LC-ωPBE run on 1:2 ordered perovskite barium nickel niobate, uniaxial strain ∥ [11-20]: -2.25% finished: largest local spin magnetic moment μ_spin = 1.741 Bohr magnetons; vs observed: unstrained Ba3NiNb2O9 (P-3m1): ordered moment 1.81 μB (for Ni, 2 K, neutron powder diffraction)
DSH run on trigonal SrMnWO6 [P312] finished: largest local spin magnetic moment μ_spin = 3.283 Bohr magnetons
HSE06+SOC run on triclinic C8H24N6NiO4 [P-1] finished: largest local spin magnetic moment μ_spin = 1.632 Bohr magnetons, maximum absolute site-resolved orbital moment m_orb = 0.126 Bohr magnetons
PBEsol+SOC run on rhombohedral YMn3Al3GaO12 [R-3], two-up, one-down spin sequence finished: largest local spin magnetic moment μ_spin = 3.629 Bohr magnetons, maximum absolute site-resolved orbital moment m_orb = 0.010 Bohr magnetons, energy difference ΔE with respect to the FM-initialised solution = -24.61 meV per Mn atom